First-principles data

| Crystal | Space group | Case | Method | Remark | Result | experiment |
|---|---|---|---|---|---|---|
| w-aluminium nitride | - | pressure: 3 GPa | PBEsol on HSE06 bands with spin–orbit coupling | - | electron mobility at 300 K (mean over directions) 739.2 cm²/(V s); electron mobility at 300 K (in the basal plane) 860.9 cm²/(V s); electron mobility at 300 K (along c) 496.0 cm²/(V s); hole mobility at 300 K (mean over directions) 67.09 cm²/(V s); hole mobility at 300 K (in the basal plane) 26.64 cm²/(V s); hole mobility at 300 K (along c) 148.0 cm²/(V s) | AlN (P63mc) at ambient pressure: electron mobility 426 cm²/(V s), hole mobility 14 cm²/(V s) (298 K); AlN (wurtzite, P63mc) at ambient pressure: hole mobility 14 cm²/(V s) (300 K, intrinsic), hole mobility 14 cm²/(V s) (highest value) |
| rhombohedral InAlN$_{2}$ | R3m | - | PBEsol on HSE06 bands with spin–orbit coupling | - | electron mobility at 300 K (mean over directions) 1193 cm²/(V s); electron mobility at 300 K (in the basal plane) 1112 cm²/(V s); electron mobility at 300 K (along c) 1354 cm²/(V s); hole mobility at 300 K (mean over directions) 49.34 cm²/(V s); hole mobility at 300 K (in the basal plane) 67.21 cm²/(V s); hole mobility at 300 K (along c) 13.60 cm²/(V s) | - |
| zinc-blende cadmium(II) sulfide | F$\bar{4}$3m | +2% equibiaxial strain in (111) | PBEsol on HSE06 bands with spin–orbit coupling | - | electron mobility at 300 K (mean over directions) 376.2 cm²/(V s); electron mobility at 300 K (in the strained plane, on average) 387.4 cm²/(V s); electron mobility at 300 K (normal to the strained plane) 353.8 cm²/(V s); hole mobility at 300 K (mean over directions) 39.34 cm²/(V s); hole mobility at 300 K (in the strained plane, on average) 20.21 cm²/(V s); hole mobility at 300 K (normal to the strained plane) 77.61 cm²/(V s) | unstrained CdS (P63mc): hole mobility 0.005 m²/(V s) (300 K, pure); unstrained CdS (sphalerite, F-43m): electron mobility 20 cm²/(V s) |
| trigonal GaAlN$_{2}$ | P3m1 | +1% equibiaxial strain in (11$\bar{2}$0) | PBEsol on HSE06 bands with spin–orbit coupling | - | electron mobility at 300 K (mean over directions) 1131 cm²/(V s); electron mobility at 300 K (in the strained plane, on average) 1110 cm²/(V s); electron mobility at 300 K (normal to the strained plane) 1172 cm²/(V s); hole mobility at 300 K (mean over directions) 73.62 cm²/(V s); hole mobility at 300 K (in the strained plane, on average) 30.06 cm²/(V s); hole mobility at 300 K (normal to the strained plane) 160.7 cm²/(V s) | Al0.5Ga0.5N (alloy, P63mc): electron mobility 74 cm²/(V s) (film, 4.4e+18 carriers per cm³, n-type, Si-In co-doped); Al0.5Ga0.5N (alloy, wurtzite, P63mc): hole mobility 2.7 cm²/(V s) (film, 2.2e+17 carriers per cm³, p-type, Mg-doped, on AlN/sapphire template) |
| ScYN2 | R3m | - | PBEsol on HSE06 bands with spin–orbit coupling | - | electron mobility at 300 K (mean over directions) 24.05 cm²/(V s); electron mobility at 300 K (in the basal plane) 23.49 cm²/(V s); electron mobility at 300 K (along c) 25.19 cm²/(V s); hole mobility at 300 K (mean over directions) 13.78 cm²/(V s); hole mobility at 300 K (in the basal plane) 13.01 cm²/(V s); hole mobility at 300 K (along c) 15.30 cm²/(V s) | - |
| YGaN2 | P-4m2 | -1% biaxial strain in the (001) plane | PBEsol on HSE06 bands with spin–orbit coupling | doubtful | electron mobility at 300 K (mean over directions) 449.5 cm²/(V s); electron mobility at 300 K (in the strained plane, on average) 433.5 cm²/(V s); electron mobility at 300 K (normal to the strained plane) 481.4 cm²/(V s); hole mobility at 300 K (mean over directions) 38.84 cm²/(V s); hole mobility at 300 K (in the strained plane, on average) 27.71 cm²/(V s); hole mobility at 300 K (normal to the strained plane) 61.10 cm²/(V s) | - |
| wurtzite InN | P63mc | +1% uniaxial strain along [0001] | PBEsol on HSE06 bands with spin–orbit coupling | doubtful: the result may have an error that comes from the set-up or the analysis | electron mobility at 300 K (mean over directions) 5388 cm²/(V s); electron mobility at 300 K (along the stress) 5740 cm²/(V s); electron mobility at 300 K (across the stress, on average) 5212 cm²/(V s) | InN (wurtzite, P63mc): electron mobility 3200 cm²/(V s) (298 K, low doping) |
| Ga2AlN3 | I-4m2 | - | PBEsol on HSE06 bands with spin–orbit coupling | - | electron mobility at 300 K (mean over directions) 1242 cm²/(V s); electron mobility at 300 K (in the basal plane) 1243 cm²/(V s); electron mobility at 300 K (along c) 1240 cm²/(V s); hole mobility at 300 K (mean over directions) 70.60 cm²/(V s); hole mobility at 300 K (in the basal plane) 74.74 cm²/(V s); hole mobility at 300 K (along c) 62.30 cm²/(V s) | - |
| zinc-blende indium(III) phosphide | F$\bar{4}$3m | -2.4% [111] uniaxial strain | PBEsol on HSE06 bands with spin–orbit coupling | - | electron mobility at 300 K (mean over directions) 3590 cm²/(V s); electron mobility at 300 K (along the stress) 3411 cm²/(V s); electron mobility at 300 K (across the stress, on average) 3680 cm²/(V s); hole mobility at 300 K (mean over directions) 346.9 cm²/(V s); hole mobility at 300 K (along the stress) 767.5 cm²/(V s); hole mobility at 300 K (across the stress, on average) 136.6 cm²/(V s) | unstrained InP (F-43m): electron mobility 4600 cm²/(V s) (295 K), hole mobility 150 cm²/(V s) (295 K) |
| rock-salt calcium monotelluride | - | -1% equibiaxial strain in (111) | PBEsol on HSE06 bands with spin–orbit coupling | - | electron mobility at 300 K (mean over directions) 99.97 cm²/(V s); electron mobility at 300 K (in the strained plane, on average) 100.2 cm²/(V s); electron mobility at 300 K (normal to the strained plane) 99.60 cm²/(V s); hole mobility at 300 K (mean over directions) 95.84 cm²/(V s); hole mobility at 300 K (in the strained plane, on average) 108.4 cm²/(V s); hole mobility at 300 K (normal to the strained plane) 70.66 cm²/(V s) | - |
| rock-salt magnesia | - | - | PBEsol on HSE06 bands with spin–orbit coupling | - | electron mobility at 300 K (mean over directions) 293.6 cm²/(V s) | electron mobility 10 cm²/(V s) (rocksalt, 300 K, Hall mobility) |
| rhombohedral magnesium germanium nitride | R$\bar{3}$m | +1.5% equibiaxial strain in (0001) | PBEsol on HSE06 bands with spin–orbit coupling | - | electron mobility at 300 K (mean over directions) 344.4 cm²/(V s); electron mobility at 300 K (in the strained plane, on average) 390.7 cm²/(V s); electron mobility at 300 K (normal to the strained plane) 251.8 cm²/(V s) | - |
| B3 aluminium antimonide | - | - | PBEsol on HSE06 bands with spin–orbit coupling | - | electron mobility at 300 K (mean over directions) 343.7 cm²/(V s); electron mobility at 300 K (in the strained plane, on average) 343.7 cm²/(V s); electron mobility at 300 K (normal to the strained plane) 343.7 cm²/(V s); hole mobility at 300 K (mean over directions) 460.9 cm²/(V s); hole mobility at 300 K (in the strained plane, on average) 460.9 cm²/(V s); hole mobility at 300 K (normal to the strained plane) 460.9 cm²/(V s) | electron mobility 200 cm²/(V s) (cubic, 300 K), hole mobility 420 cm²/(V s) (cubic, 300 K) |
| half-Heusler HfPtGe | F-43m | +2% biaxial strain in the (110) plane | PBEsol on HSE06 bands with spin–orbit coupling | - | electron mobility at 300 K (mean over directions) 59.53 cm²/(V s); electron mobility at 300 K (in the strained plane, on average) 63.60 cm²/(V s); electron mobility at 300 K (normal to the strained plane) 51.39 cm²/(V s); hole mobility at 300 K (mean over directions) 389.4 cm²/(V s); hole mobility at 300 K (in the strained plane, on average) 248.1 cm²/(V s); hole mobility at 300 K (normal to the strained plane) 672.0 cm²/(V s) | - |
| zinc-blende ZnS | F$\bar{4}$3m | +2.4% equibiaxial strain in (001) | PBEsol on HSE06 bands with spin–orbit coupling | - | electron mobility at 300 K (mean over directions) 438.1 cm²/(V s); electron mobility at 300 K (in the strained plane, on average) 440.5 cm²/(V s); electron mobility at 300 K (normal to the strained plane) 433.5 cm²/(V s); hole mobility at 300 K (mean over directions) 69.98 cm²/(V s); hole mobility at 300 K (in the strained plane, on average) 58.61 cm²/(V s); hole mobility at 300 K (normal to the strained plane) 92.72 cm²/(V s) | unstrained ZnS (cubic, F-43m): electron mobility 165 cm²/(V s) (300 K); unstrained ZnS (β, zincblende, F-43m): hole mobility 10 cm²/(V s) |
| rhombohedral TiSiC$_{2}$ | R3m | +0.75% equibiaxial strain in (0001) | PBEsol on HSE06 bands with spin–orbit coupling | doubtful | electron mobility at 300 K (mean over directions) 66.83 cm²/(V s); electron mobility at 300 K (in the strained plane, on average) 70.56 cm²/(V s); electron mobility at 300 K (normal to the strained plane) 59.37 cm²/(V s) | - |
| trigonal SrGaSiH | P3m1 | +2% equibiaxial strain in (0001) | PBEsol on HSE06 bands with spin–orbit coupling | - | electron mobility at 300 K (mean over directions) 236.1 cm²/(V s); electron mobility at 300 K (in the strained plane, on average) 314.3 cm²/(V s); electron mobility at 300 K (normal to the strained plane) 79.82 cm²/(V s); hole mobility at 300 K (mean over directions) 284.0 cm²/(V s); hole mobility at 300 K (in the strained plane, on average) 310.2 cm²/(V s); hole mobility at 300 K (normal to the strained plane) 231.5 cm²/(V s) | - |
| cubic AlB$_{3}$N$_{4}$ | P$\bar{4}$3m | applied [110]–[001] shear of +2.25% | PBEsol on HSE06 bands with spin–orbit coupling | - | electron mobility at 300 K (mean over directions) 742.0 cm²/(V s); hole mobility at 300 K (mean over directions) 224.6 cm²/(V s) | - |
| rutile SnO2 | P42/mnm | +2.25% biaxial strain in the (001) plane | PBEsol on HSE06 bands with spin–orbit coupling | - | electron mobility at 300 K (mean over directions) 339.7 cm²/(V s); electron mobility at 300 K (in the strained plane, on average) 292.4 cm²/(V s); electron mobility at 300 K (normal to the strained plane) 434.4 cm²/(V s) | SnO2 (P42/mnm): electron mobility 260 cm²/(V s) (single crystal, undoped) |
| GeSiC2 | P-4m2 | - | PBEsol on HSE06 bands with spin–orbit coupling | doubtful | electron mobility at 300 K (mean over directions) 1332 cm²/(V s); electron mobility at 300 K (in the basal plane) 1004 cm²/(V s); electron mobility at 300 K (across the stress, on average) 1004 cm²/(V s); hole mobility at 300 K (mean over directions) 375.6 cm²/(V s); hole mobility at 300 K (in the basal plane) 379.1 cm²/(V s); hole mobility at 300 K (along c) 368.6 cm²/(V s) | - |
| cubic gallium(III) arsenide | - | - | PBEsol on HSE06 bands with spin–orbit coupling | - | electron mobility at 300 K (mean over directions) 9098 cm²/(V s); electron mobility at 300 K (in the strained plane, on average) 9098 cm²/(V s); electron mobility at 300 K (normal to the strained plane) 9098 cm²/(V s); hole mobility at 300 K (mean over directions) 402.4 cm²/(V s); hole mobility at 300 K (in the strained plane, on average) 402.4 cm²/(V s); hole mobility at 300 K (normal to the strained plane) 402.4 cm²/(V s) | electron mobility 8500 cm²/(V s) (ZnS type), hole mobility 400 cm²/(V s) (zincblende, 300 K, pure) |
| tetragonal ScInN$_{2}$ | P$\bar{4}$m2 | -1% equibiaxial strain in (001) | PBEsol on HSE06 bands with spin–orbit coupling | - | electron mobility at 300 K (mean over directions) 566.7 cm²/(V s); electron mobility at 300 K (in the strained plane, on average) 607.2 cm²/(V s); electron mobility at 300 K (normal to the strained plane) 485.7 cm²/(V s); hole mobility at 300 K (mean over directions) 43.92 cm²/(V s); hole mobility at 300 K (in the strained plane, on average) 39.41 cm²/(V s); hole mobility at 300 K (normal to the strained plane) 52.94 cm²/(V s) | - |
| delafossite silver indium oxide | - | -0.5% equibiaxial strain in (0001) | PBEsol on HSE06 bands with spin–orbit coupling | - | electron mobility at 300 K (mean over directions) 345.9 cm²/(V s); electron mobility at 300 K (in the strained plane, on average) 298.2 cm²/(V s); electron mobility at 300 K (normal to the strained plane) 441.4 cm²/(V s); hole mobility at 300 K (mean over directions) 18.84 cm²/(V s); hole mobility at 300 K (in the strained plane, on average) 20.09 cm²/(V s); hole mobility at 300 K (normal to the strained plane) 16.36 cm²/(V s) | AgInO2 (delafossite, R-3m): electron mobility 1.4 cm²/(V s) (film, 3.3e+20 carriers per cm³, 298 K, Hall mobility, n-type, Sn doped) |
| rock-salt strontium sulphide | Fm$\bar{3}$m | -0.75% equibiaxial strain in (001) | PBEsol on HSE06 bands with spin–orbit coupling | - | electron mobility at 300 K (mean over directions) 58.84 cm²/(V s); electron mobility at 300 K (in the strained plane, on average) 58.23 cm²/(V s); electron mobility at 300 K (normal to the strained plane) 60.06 cm²/(V s) | - |
| CdZnS2 | P3m1 | - | PBEsol on HSE06 bands with spin–orbit coupling | - | electron mobility at 300 K (mean over directions) 376.1 cm²/(V s); electron mobility at 300 K (in the basal plane) 363.4 cm²/(V s); electron mobility at 300 K (along c) 401.3 cm²/(V s); hole mobility at 300 K (mean over directions) 27.26 cm²/(V s); hole mobility at 300 K (in the basal plane) 30.89 cm²/(V s); hole mobility at 300 K (along c) 20.00 cm²/(V s) | - |
| wurtzite boron monophosphide | - | pressure: 8 GPa | PBEsol on HSE06 bands with spin–orbit coupling | doubtful | electron mobility at 300 K (mean over directions) 3496 cm²/(V s); electron mobility at 300 K (in the basal plane) 2818 cm²/(V s); electron mobility at 300 K (along c) 4853 cm²/(V s); hole mobility at 300 K (mean over directions) 1876 cm²/(V s); hole mobility at 300 K (in the basal plane) 2018 cm²/(V s) | BP (F-43m) at ambient pressure: electron mobility 120 cm²/(V s) (300 K, drift mobility, purest material), electron mobility 40 cm²/(V s) (300 K), hole mobility 70 cm²/(V s) (300 K); BP (sphalerite, F-43m) at ambient pressure: hole mobility 70 cm²/(V s) (300 K, low-temperature form) |
| rhombohedral ScGaN$_{2}$ | R$\bar{3}$m | - | PBEsol on HSE06 bands with spin–orbit coupling | doubtful | electron mobility at 300 K (mean over directions) 274.7 cm²/(V s); electron mobility at 300 K (in the basal plane) 266.1 cm²/(V s); electron mobility at 300 K (along c) 291.8 cm²/(V s); hole mobility at 300 K (mean over directions) 115.9 cm²/(V s); hole mobility at 300 K (in the basal plane) 53.60 cm²/(V s); hole mobility at 300 K (along c) 240.5 cm²/(V s) | - |
| trigonal BeZnSeTe | P3m1 | -0.5% equibiaxial strain in (0001) | PBEsol on HSE06 bands with spin–orbit coupling | - | electron mobility at 300 K (mean over directions) 821.5 cm²/(V s); electron mobility at 300 K (in the strained plane, on average) 802.4 cm²/(V s); electron mobility at 300 K (normal to the strained plane) 859.5 cm²/(V s); hole mobility at 300 K (mean over directions) 225.4 cm²/(V s); hole mobility at 300 K (in the strained plane, on average) 291.1 cm²/(V s); hole mobility at 300 K (normal to the strained plane) 93.80 cm²/(V s) | - |
| trigonal Zn$_{2}$SSe | P3m1 | - | PBEsol on HSE06 bands with spin–orbit coupling | - | electron mobility at 300 K (mean over directions) 492.9 cm²/(V s); electron mobility at 300 K (in the basal plane) 486.3 cm²/(V s); electron mobility at 300 K (along c) 506.2 cm²/(V s); electron mobility at 300 K (in the strained plane, on average) 486.3 cm²/(V s); electron mobility at 300 K (normal to the strained plane) 506.2 cm²/(V s); hole mobility at 300 K (mean over directions) 76.32 cm²/(V s) | - |
| zinc-blende aluminium phosphide | F$\bar{4}$3m | pressure: 8 GPa | PBEsol on HSE06 bands with spin–orbit coupling | - | electron mobility at 300 K (mean over directions) 638.0 cm²/(V s); hole mobility at 300 K (mean over directions) 99.68 cm²/(V s) | AlP (zincblende, F-43m) at ambient pressure: electron mobility 80 cm²/(V s) (300 K, high-purity) |
| rock-salt calcium sulphide | Fm$\bar{3}$m | -2% [001] uniaxial strain | PBEsol on HSE06 bands with spin–orbit coupling | - | electron mobility at 300 K (mean over directions) 84.15 cm²/(V s); electron mobility at 300 K (along the stress) 75.73 cm²/(V s); electron mobility at 300 K (across the stress, on average) 88.36 cm²/(V s); hole mobility at 300 K (mean over directions) 36.27 cm²/(V s); hole mobility at 300 K (along the stress) 44.48 cm²/(V s); hole mobility at 300 K (across the stress, on average) 32.16 cm²/(V s) | - |
| trigonal GaBNP | P3m1 | +1.2% equibiaxial strain in (0001) | PBEsol on HSE06 bands with spin–orbit coupling | - | electron mobility at 300 K (mean over directions) 955.9 cm²/(V s); electron mobility at 300 K (in the strained plane, on average) 842.6 cm²/(V s); electron mobility at 300 K (normal to the strained plane) 1182 cm²/(V s); hole mobility at 300 K (mean over directions) 189.1 cm²/(V s); hole mobility at 300 K (in the strained plane, on average) 245.5 cm²/(V s); hole mobility at 300 K (normal to the strained plane) 76.25 cm²/(V s) | - |